With MACE-MPA-0 (machine-learned potential), we obtain for Ni3PtSr2 [No. 166] (remark: without LO-TO splitting) a top zone-centre optical mode of 172 cm^-1.

With LDA, we obtain for Ni2NbSi2 [No. 139] (remark: without LO-TO splitting) a top zone-centre optical mode of 560 cm^-1.

With MACE-MPA-0 (machine-learned potential), we obtain for Sn3Ge8Si [No. 156] (remark: without LO-TO splitting) a top zone-centre optical mode of 314 cm^-1.

With MACE-MPA-0 (machine-learned potential), we obtain for NiRuSrO6 [No. 149] (remark: without LO-TO splitting) a top zone-centre optical mode of 631 cm^-1.

With PET-MAD-S 1.6+D3(BJ) (machine-learned potential), we obtain for GeHfN2O [Cm] (remark: without LO-TO splitting) a top zone-centre optical mode of 919 cm^-1.

With PBEsol, we obtain for BiInScO2 [No. 107] (-1.2% biaxial strain in the (001) plane) (remark: without LO-TO splitting) a top zone-centre optical mode of 568 cm^-1.

Calculations on VTlK2Se4 [No. 121] (-2% uniaxial strain along [001]) with r2SCAN (remark: without LO-TO splitting) yield a top zone-centre optical mode of 376 cm^-1.

Calculations on ZrLiCsF6 [No. 149] with HSE06 (remark: without LO-TO splitting) yield a top zone-centre optical mode of 579 cm^-1.

Calculations on Cr5Ti [No. 12] (-2.4% biaxial strain in the (010) plane) with MACE-MPA-0 (machine-learned potential) (remark: without LO-TO splitting) yield a top zone-centre optical mode of 306 cm^-1.

With r2SCAN, we obtain for Heusler SnPd2Hf [No. 225] (-0.8% biaxial strain in the (001) plane) (remark: without LO-TO splitting) a top zone-centre optical mode of 146 cm^-1.

Calculations on MoTi2Si [No. 40] with PET-MAD-S 1.6 (machine-learned potential) (remark: without LO-TO splitting) yield a top zone-centre optical mode of 329 cm^-1.

With PBEsol, we obtain for Al4Ru2Ti3Sc3 [No. 139] (remark: without LO-TO splitting) a top zone-centre optical mode of 358 cm^-1.

With HSE06, we obtain for Nb5Ti2 [No. 166] (remark: without LO-TO splitting) a top zone-centre optical mode of 234 cm^-1.

Calculations on AlOs6Si [No. 123] (on the lattice of Ni6AlSi) with HSE06 (remark: without LO-TO splitting) yield a top zone-centre optical mode of 475 cm^-1.

With PBEsol, we obtain for rhombohedral BiBaO3 (+1.6% uniaxial strain along [0001], other dimensions held) (remark: without LO-TO splitting) a top zone-centre optical mode of 464 cm^-1. Experiment gives unstrained BiBaO3 (monoclinic distorted perovskite, C2/m) a highest zone-centre phonon of 570 cm⁻¹ (Raman scattering).

Calculations on B2 PdMn with r2SCAN (remark: not the ground state; without LO-TO splitting) yield a top zone-centre optical mode of 204 cm^-1.

Calculations on AgHg2AlSe2S2 [Cm] with r2SCAN (remark: without LO-TO splitting) yield a top zone-centre optical mode of 448 cm^-1.

Calculations on Ga3AlN3As [No. 8] with SevenNet-0 (machine-learned potential) (remark: without LO-TO splitting) yield a top zone-centre optical mode of 573 cm^-1.

With MACE-MPA-0 (machine-learned potential), we obtain for Zn2MgSr [No. 166] (remark: without LO-TO splitting) a top zone-centre optical mode of 241 cm^-1.

Calculations on CuAt [F-43m] with PET-MAD-S 1.6 (machine-learned potential) (remark: without LO-TO splitting) yield a top zone-centre optical mode of 119 cm^-1.

With PET-OMat-S (machine-learned potential), we obtain for VMo4TaC3 [No. 156] (remark: without LO-TO splitting) a top zone-centre optical mode of 648 cm^-1.

Calculations on CsRbCdMg2O4 [Cm] with r2SCAN (remark: without LO-TO splitting) yield a top zone-centre optical mode of 559 cm^-1.

With r2SCAN+rVV10, we obtain for HfV2S4Se2 [P-3m1] (on the lattice of TiV2S4Se2) (remark: without LO-TO splitting) a top zone-centre optical mode of 378 cm^-1.

With HSE06, we obtain for ScCo2BSi [I4mm] (remark: without LO-TO splitting) a top zone-centre optical mode of 536 cm^-1.

With PBEsol, we obtain for Cr2S3 [No. 167] (remark: without LO-TO splitting) a top zone-centre optical mode of 365 cm^-1. As measured, Cr2S3 (R-3) has a highest zone-centre phonon of 363.5 cm⁻¹ (powder, Raman).

Calculations on CrLiSe2 [No. 160] with PET-OMat-S (machine-learned potential) (remark: without LO-TO splitting) yield a top zone-centre optical mode of 395 cm^-1.

With SevenNet-l3i5 (machine-learned potential), we obtain for Mn5SSe3Te [No. 160] (on the lattice of Zn5SSe3Te) (remark: without LO-TO splitting) a top zone-centre optical mode of 296 cm^-1.

Calculations on AgAuPdY [No. 119] with PET-MAD-S 1.6 (machine-learned potential) (remark: without LO-TO splitting) yield a top zone-centre optical mode of 171 cm^-1.

Calculations on Cd2Hg2Se3Te [No. 6] (-1.5% biaxial strain in the (100) plane) with PET-OMAD-S+D3(BJ) (machine-learned potential) (remark: without LO-TO splitting) yield a top zone-centre optical mode of 205 cm^-1.

With PBEsol, we obtain for AlTlCu2SeS3 [No. 1] (remark: without LO-TO splitting) a top zone-centre optical mode of 406 cm^-1.

Calculations on NbTiZr2N4 [No. 156] with PET-OMat-S (machine-learned potential) (remark: without LO-TO splitting) yield a top zone-centre optical mode of 647 cm^-1.

Calculations on ilmenite-type MnSnO3 [R-3] with PBEsol (remark: not the ground state; without LO-TO splitting) yield a top zone-centre optical mode of 563 cm^-1.